Crystal & Space group & System & Functional & V/N [Å3/atom] & experiment \\
\hline
GaAlAs₂ (gallium aluminum arsenide) & Cm & P1 ordered phase & GFN1-xTB (tight binding) & 23 & - \\
WMo₃SeTe₇ & Pm & biaxial ε_∥ = +1.6%, (001) plane & rev-vdW-DF2 & 25 & - \\
InGa₃B₂N₆ & P3m1 & - & PBEsol & 10 & - \\
GeBi₃SbTe₇ & P3m1 & - & rev-vdW-DF2 & 33 & - \\
zinc-blende GaSb & F-43m & +1% uniaxial strain along [110] & MACE-MPA-0 (machine-learned potential) & 30 & - \\
Ag-Cu-Al compound AgCuAl₂ & P3m1 & - & PBEsol & 15 & - \\
Pt₈GeSi₇ & Pm & biaxial ε_∥ = +2.4%, (001) plane & SevenNet-0 (machine-learned potential) & 16 & - \\
Mn3Fe3Ga2 & C2/m & +2.4% biaxial strain in the (010) plane & PET-OMat-S (machine-learned potential) & 12 & - \\
Sr₂LuCr₃O₈ (strontium lutetium chromium oxide) & P4/mmm & - & PBE+U & 13 & - \\
Mo4GaSe8 & F-43m & +0.8% biaxial strain in the (001) plane & PBEsol & 20 & unstrained Mo4GaSe8 (F-43m): volume 20.17 Å³/atom (100 K, diffraction) \\
B1 gallium(III) nitride & - & - & PBE & 10 & GaN (P63mc): volume 11.52 Å³/atom (diffraction) \\
fluorite-type cobalt disilicide & Fm3̄m & biaxial ε_∥ = -3%, (001) plane & PBE & 13 & unstrained CoSi2 (Fm-3m): volume 12.87 Å³/atom (diffraction) \\
Tl₂SbBi & P4/mmm & under uniaxial strain of -1% in the [001] direction & PBEsol & 29 & - \\
Pt₂GeSi & P2₁/m & biaxial ε_∥ = +3%, (010) plane & PBEsol & 16 & - \\
Hg2AuBi & F-43m & - & PBE & 25 & - \\
NaLaHf₂O₆ (sodium lanthanum hafnium oxide) & Fm3̄m & - & PBE & 14 & - \\
SiGe & I4̄m2 & - & PBEsol & 17 & - \\
Ga₄PAs₃ & Amm2 & - & PET-OMat-S (machine-learned potential) & 23 & - \\
Nb3WO8 & Immm & - & PET-OMat-S (machine-learned potential) & 12 & - \\
Sr₃Nb₂S₇ (strontium niobium sulfide) & C2/m & under 1 GPa pressure & PET-MAD-S 1.6 (machine-learned potential) & 23 & - \\
Li-Ag-Bi compound Li₂AgBi & Fm3̄m & - & PBEsol & 18 & Li2AgBi (F-43m): volume 19.10 Å³/atom (diffraction) \\
BaSrBi₂Sb₂ (barium strontium bismuth antimonide) & Cm & - & PET-OMAD-S (machine-learned potential) & 35 & - \\
hexagonal sodium antimonide & P6₃/mmc & biaxial ε_∥ = -0.75%, (0001) plane & PBEsol & 28 & unstrained Na3Sb (P63/mmc): volume 29.48 Å³/atom (diffraction) \\
GeSi₂N₄ & P2₁/m & - & PBE & 11 & - \\